Simulation summary

Experimentally, SnO2 (P42/mnm) has a band gap of 3.5 eV (n-type electrode).
Task: estimate the GW (G0W0 from PBE) result for anatase-type tin dioxide in #141 (ε = -3% along [110], all other strain components zero).
Answer: computed band gap 3.49 eV

Task: estimate the DFT-PBEsol result for a sheet of Ti2SSe3 (+1.5% uniaxial strain in its plane, at right angles to a shortest lattice vector).
Answer: work function 5.40 eV

Q: What does PET-MAD-S 1.6 (machine-learned potential) give for GaScNAs in P3m1 (remark: without LO-TO splitting)?
A: The top optical phonon is 527 cm-1.

Task: estimate the DFT (r2SCAN) result for rhombohedral KLiNb$_{2}$O$_{6}$ in #146.
Answer: computed band gap 3.04 eV

Q: What does PBE+D3(BJ) give for hexagonal bismuth disulfide in #194?
A: The energy of formation is -0.06 eV/atom.

Q: What does DFT-PBEsol give for rhombohedral Cd$_{2}$AsCl in #160 (ε$_{biax}$ = +0.8% in the (0001) plane) (remark: without LO-TO splitting)?
A: The top optical phonon is 208 cm-1.

Q: What does DFT (r2SCAN) give for rhombohedral Mn$_{3}$PO$_{7}$ in #160?
A: The net moment is 1.09 μB/atom.

Q: What does DFT (r2SCAN) give for hexagonal V$_{2}$NbN$_{3}$ in #174?
A: The lattice constant a is 5.008 Å, the lattice constant c is 2.786 Å, the density is 6.498 g/cm³, the mean distance to the nearest neighbour is 1.958 Å, the shortest distance from Nb to its first shell of neighbours is 2.136 Å and the longest distance from Nb to its first shell of neighbours is 2.136 Å.

Q: What does AM05 give for antifluorite magnesium stannide (remark: doubtful)?
A: The density of states within about 0.2 eV of the Fermi level is 0.073 states/eV per atom.

Task: estimate the DFT-PBEsol result for MgNd in P4/mmm (-1% biaxial strain in the (001) plane) (remark: doubtful: the cell may not be fully relaxed).
Answer: lattice constant c 3.975 Å, density 4.900 g/cm³, mean distance to the nearest neighbour 3.337 Å, shortest distance from Mg to its first shell of neighbours 3.337 Å, longest distance from Mg to its first shell of neighbours 3.337 Å and strain normal to the (001) plane 1.461 %

When unstrained KTaO3 (perovskite, Pm-3m) is measured, the electron mass is 0.8 m_e (density-of-states, Seebeck coefficient).
Task: estimate the DFT (r2SCAN) result for cubic potassium tantalate (ε$_{biax}$ = -2% in the (001) plane).
Answer: mean electron mass 0.41 m_e

Q: What does DFT (r2SCAN) give for triclinic CaGe$_{2}$O$_{5}$ ([010] axis strained uniaxially by -1.5%)?
A: The mean electron mass is 0.35 m_e.

Task: estimate the MACE-MPA-0 (machine-learned potential) result for monoclinic Sc$_{2}$GeSiO$_{7}$ in #8.
Answer: volume 12.3 Å³/atom

Task: estimate the DFT-PBEsol result for HgInAlTe4 in I-4.
Answer: volume 32.8 Å³/atom

As measured, CuBr2 (C2/m) has an ordered moment of 0.39 μB (for Cu, at 1.8 K, by neutron diffraction, on a powder).
Task: estimate the DFT (LDA) result for trigonal copper(II) bromide in #164.
Answer: density of states within about 0.2 eV of the Fermi level 1.260 states/eV per atom, mean Fermi velocity 1.747 10⁵ m/s, spin polarisation near the Fermi level -55.11 % and largest spin moment on one atom 0.401 μB

Q: What does HSE06@PBE give for tetragonal BaCaZr$_{2}$O$_{6}$ in #123 (at 5 GPa)?
A: The computed band gap is 5.15 eV.